First-principles data

ordered YLiSe$_{0.75}$S$_{0.25}$Te (Pm, no. 6) was studied in GGA-PBEsol (remark: without LO-TO splitting), where its top zone-centre optical mode equals 331 cm^-1.

Within r²SCAN, LaGdGeN2O2 (P3m1) is found to have a V/N of 17.3 Å³ per atom.

Within MACE-MPA-0 (machine-learned potential), ZrTa$_{2}$Ti$_{3}$Ge$_{2}$Si (Amm2, no. 38) is found to have a lowest zone-centre optic mode frequency (negative when imaginary) of 91.83 cm^-1.

Ca$_{3}$YNP$_{2}$ (Immm, no. 71) was studied in GGA-PBEsol, where its theoretical band gap equals 0.46 eV.

Within MACE-MPA-0 (machine-learned potential), Sc$_{8}$AsPS$_{4}$ (Amm2, no. 38) is found to have a V/N of 19.0 Å³ per atom.

Within r²SCAN+D3(BJ), elemental nitrogen (P6$_{3}$/mmc, no. 194) ((0001) biaxial strain, ε = -2%) (remark: doubtful) is found to have a m$_{h}$* (harmonic average over directions) of 3.289 m_0.

Within SOGGA, Ni$_{7}$Sn intermetallic (Fm-3m, no. 225) (pressure: 4.5 GPa) is found to have an electronic density of states near the Fermi level (within about 0.2 eV) of 1.390 states/eV per atom, an electron spin polarization in an energy window around E$_{F}$ of -59.54 % and a largest on-site spin moment of 0.552 Bohr magnetons.

lead tin magnesium selenide (PbSnMgSe$_{3}$) (Imm2, no. 44) was studied in GGA-PBEsol (remark: doubtful: the gap is so narrow that the bands may be inverted), where its electron effective mass m* equals 0.18 m_0.

Within HSE, LuMnOTe$_{2}$ (C2/m, no. 12) is found to have a largest on-site spin moment of 4.374 Bohr magnetons.

Within PET-MAD-S 1.6 (machine-learned potential), Al3MoC4 (R-3m) is found to have a V/N of 9.7 Å³ per atom.

CaTiO3 (P4mm) was studied in GLLB-SC, where its theoretical lowest direct bandgap equals 4.984 eV. In the lab, CaTiO3 (orthorhombic perovskite, Pnma) shows a smallest direct gap of 3.5 eV (Gamma-Gamma, approximate).

cyclododecasulfur (elemental sulfur) ((010) biaxial strain, ε = +0.8%) was studied in r²SCAN+D3(BJ), where its longest center-to-vertex distance in the S coordination polyhedron equals 2.052 Å and its out-of-plane strain ε$_{⊥}$ for the (010) orientation equals -0.323 %.

ordered MnSi$_{0.5}$Ge$_{0.5}$ (P2$_{1}$, no. 4) ((001) biaxial strain, ε = +1.6%) was studied in GGA-PBEsol, where its magnetic moment per atom equals 0.50 μB per atom. Measurements on unstrained MnSi0.5Ge0.5 (alloy, B20 cubic chiral, P213) find a saturation moment per atom of 0.5 μB (high-field magnetization).

Within PBEsol+SOC, dysprosium platinum antimonide (DyPtSb) (I-4m2, no. 119) is found to have a magnetic moment per atom of 0.00 μB per atom.

gadolinium indium sulfide (GdInS$_{2}$) (R-3m, no. 166) was studied in r²SCAN, where its formation energy equals -1.59 eV atom⁻¹.

Ir$_{5}$Pt$_{3}$Ni$_{2}$ intermetallic (Cm, no. 8) (Cm ordering, 55% unlike pairs) was studied in r²SCAN, where its ρ equals 19.90 g/cc, its nearest-neighbor distance averaged over all atoms equals 2.604 Å, its lattice parameter a equals 21.77 Å, its b-axis lattice constant equals 2.717 Å, its c equals 4.706 Å and its conventional-cell β equals 94.15 °.

Within MS1, CoAl$_{2}$TeO$_{8}$ (Cmmm, no. 65) is found to have a magnetic moment per atom of 0.08 μB per atom.

Within BLYP, Ba2FeTaO6 (P4/mmm) (-1.6% biaxial strain in the (001) plane) (remark: not the ground state) is found to have a magnetic moment per atom of 0.42 μB per atom.

HfNi$_{3}$ intermetallic (Pmmn, no. 59) (at the lattice parameters of NbNi$_{3}$) was studied in SevenNet-l3i5 (machine-learned potential), where its isotropic shear modulus μ (Hill approximation) equals 52.82 GPa, its polycrystalline Young's modulus (Hill) equals 146.8 GPa, its Poisson's ratio (Voigt–Reuss–Hill average) equals 0.390, its aggregate compressional wave velocity V$_{P}$ equals 4.964 km s⁻¹, its S-wave velocity of the polycrystalline material equals 2.111 km s⁻¹ and its Debye temperature from elastic constants equals 306.8 K.

AgBC4N4 (P-43m) (at 1.5 GPa) was studied in GGA-PBEsol (remark: doubtful), where its m$_{h}$* (harmonic average over directions) equals 3.569 m_0.

Pt$_{5}$Cu$_{7}$ intermetallic (Cm, no. 8) was studied in SevenNet-0 (machine-learned potential) (remark: without LO-TO splitting), where its top zone-centre optical mode equals 226 cm^-1.

rubidium calcium lutetium fluoride (RbCaLuF$_{6}$) (P-6, no. 174) was studied in GGA-PBEsol, where its lowest zone-centre optic mode frequency (negative when imaginary) equals 64.63 cm^-1.

Co6PtNi (C2/m) was studied in HSE, where its electronic density of states near the Fermi level (within about 0.2 eV) equals 0.377 states/eV per atom, its electron spin polarization in an energy window around E$_{F}$ equals -47.41 % and its largest on-site spin moment equals 2.082 Bohr magnetons.

IrCo$_{3}$ intermetallic (Pm-3m, no. 221) was studied in rMS-RPBEl, where its V/N equals 11.9 Å³ per atom.